How well do first-principles methods describe C15 YCo2?

Volume. Calculations give 15.23 Å³/atom with PET-OMat-S (machine-learned potential), 15.3 Å³/atom with CHGNet 0.3.0 (machine-learned potential), 15.38 Å³/atom with r²SCAN, 15.42 Å³/atom with PBE, 16.17 Å³/atom with vdW-DF2, 15.41 Å³/atom with MACE-MPA-0 (machine-learned potential) and 14.56 Å³/atom with PBEsol. In the lab it is 15.65 Å³/atom (diffraction).

Band gap. Calculations give 0.00 eV with rev-vdW-DF2, 0.00 eV with mBEEF, 0.00 eV with HSE06, 0.00 eV with PBEsol, 0.00 eV with PBEsol+DMFT, 0.00 eV with vdW-DF2, 0.00 eV with PBE, 0.00 eV with r²SCAN, 0.00 eV with PBEsol+SOC, 0.00 eV with MGGAC and 0.00 eV with LDA. In the lab it is 0 eV (a metal, no gap).

Lattice constant a. Calculations give 7.174 Å with r²SCAN and 7.043 Å with PBEsol. In the lab it is 7.216 Å (Laves phase, X-ray powder diffraction), 7.22 Å and 7.215 Å (diffraction).